Computed values

Ti₂Rh₃, (001)-oriented film, approximately 8 Å thick, with Ir on the outermost Rh sites / HSE06 / computed electronic band gap 0.00 eV
Rb₂TlFeO₄ (space group I4̄, No. 82) / HSE06 (remark: not the ground state) / total magnetic moment per atom 0.62 μB/atom
ordered Sn₀.₁Ge₀.₉ (space group Imm2, No. 44), neutral O at an interstitial site, Ge-rich case, periodic cell with 30 atoms / r2SCAN / formation enthalpy -1.44 eV
RbKNaSb (space group F4̄3m, No. 216), substitutional Bi impurity at the Sb site, 1-in-8 replacement / PBEsol / computed largest energy gap near the Fermi level 0.670 eV / computed electronic gap between occupied and empty levels 0.670 eV
W₇Mo₅ (space group C2/m, No. 12), (100) facet, film thickness 6.7 Å / HSE12s (remark: doubtful: it includes the strain energy of another functional's geometry) / E_surf 3.70 J/m²
cristobalite-like germanium diselenide (space group I4̄2d, No. 122), substitutional Mg impurity at the Ge site, 10% Mg substitution / r2SCANh (remark: doubtful: the cell's symmetry or starting geometry may have kept it from a lower structure) / computed largest energy gap near the Fermi level 1.663 eV / computed electronic gap between occupied and empty levels 0.000 eV / net spin magnetic moment per cell 0.250 μ_B / largest local magnetic moment (spin contribution) 0.035 μ_B [experimental value: undoped GeSe2 (amorphous): optical gap = 2.2 eV (optical absorption)]
AgAlSe2 (space group P42/m), (101) surface, 8.6 Å film / HSE06 / computed electronic band gap 3.37 eV [experimental value: bulk AgAlSe2 (I-42d): band gap = 2.55 eV]
Rb₂LiTiCl₆ (space group P3̄m1, No. 164), (101̄0) facet, film thickness 18.1 Å / SOGGA (remark: doubtful: it includes the strain energy of another functional's geometry) / E_surf 0.10 J/m²
C15b YbCu₄In / r2SCAN+D4 / N(E) within ~0.4 eV of E_F 0.439 states/eV per atom
TiNbMo₄Ru₂ (space group R3̄m, No. 166), (101̄0) facet, film thickness 6.4 Å / r2SCAN / E_surf 2.72 J/m²
ordered Hf₀.₅Zr₀.₅As₀.₅P₀.₅ (space group P6₃mc, No. 186), substitutional Cl impurity at the P site, 1-in-8 replacement / mTASK / N(E) within ~0.4 eV of E_F 0.279 states/eV per atom
AgCu₃Al₁₂ (space group Fmmm, No. 69), substitutional Li impurity at the Cu site (next to 4 Ag and 8 Al), 1-in-6 replacement / HSE06 / ΔE_sub -0.17 eV